Q: What does PBEsol give for β-LaSc3B4O12 (R32)?
A: The formation energy per atom is -3.13 eV per atom.

Task: estimate the PBEsol result for an isolated sheet of GaSe (in-plane εxx = εyy = +0.8%).
Answer: ionization potential 5.84 eV

Q: What does PBE give for CaMoO3 (Cmcm, No. 63) (-1.5% (001) biaxial strain)?
A: The mean density of states in a window of roughly ±0.2 eV centred on EF is 0.426 states/eV per atom.

Q: What does PBEsol give for Ni3PdSi2Sn2 (Pm, No. 6)?
A: The mean density of states in a window of roughly ±0.2 eV centred on EF is 0.429 states/eV per atom.

Task: estimate the LDA result for Ga4N5Y (R-3m, No. 166).
Answer: calculated Eg 0.44 eV

Q: What does r2SCAN give for InNa3 (I4/mmm, No. 139) (P = 4 GPa)?
A: The mean density of states in a window of roughly ±0.2 eV centred on EF is 0.451 states/eV per atom and the Fermi-surface average of vF is 6.456 10⁵ m/s.

Task: estimate the PBE0@PBE result for ilmenite O3SnZn.
Answer: calculated lowest direct bandgap 4.258 eV
Experiment gives O3SnZn (R-3) a band gap of 3.7 eV (powder, optical absorption).

Q: What does r2SCAN give for Ge3Si7Sn4 (Imm2, No. 44)?
A: The distance from Ge to its farthest first-shell neighbor is 2.604 Å.